Crystal	Space group	Case	Method	Result	expt.
KVHCl2	Cmcm	-	r²SCAN+U+rVV10	D_calc 2.60 g cm⁻³; decomposition energy ΔEd (compound minus competing phases) 38 meV atom⁻¹	-
SrMn2O4	I41/a	-	DFT (r2SCAN)	magnetic moment 0.00 μB/atom	-
NiMn2Cl6	P-1	-	DFT-PBE	E_f -0.92 eV per atom	-
CaMnSi	I4/mmm, No. 139	-	DFT (r2SCAN)	V/N 20.8 Å3/atom	CaMnSi (P4/nmm): volume = 20.82 Å³/atom (diffraction)
CsAg2F5	P-1	-	DFT (r2SCAN)	D_calc 5.09 g cm⁻³; decomposition energy ΔEd (compound minus competing phases) 28 meV atom⁻¹; crystal binding energy relative to isolated atoms 3.13 eV per atom	-
manganese heptoxide (Mn2O7)	Cmm2, No. 35	no spin	DFT-PBE	D_calc 1.78 g cm⁻³; crystal binding energy relative to isolated atoms 4.39 eV per atom	-
LiPrPtSn	F-43m	-	DFT-PBE	D_calc 9.27 g cm⁻³; decomposition energy ΔEd (compound minus competing phases) -9 meV atom⁻¹	-
Li11Mn2O7	P1	-	DFT-PBE	D_calc 2.51 g cm⁻³; decomposition energy ΔEd (compound minus competing phases) 126 meV atom⁻¹; crystal binding energy relative to isolated atoms 4.00 eV per atom	-
Zr4NiAl3	Amm2	no spin	DFT (r2SCAN)	calculated bandgap 0.00 eV	-
KCaInSb2	I-4m2, No. 119	-	HSEsol	calculated direct band gap 0.75 eV; D_calc 4.26 g cm⁻³	-
BeMn2O4	P21/c, No. 14	-	r²SCAN+U	D_calc 4.58 g cm⁻³	-
(NS2Cl2)2(S2O3)	P1, No. 1	-	r²SCAN+D3	V/N 20.7 Å3/atom	-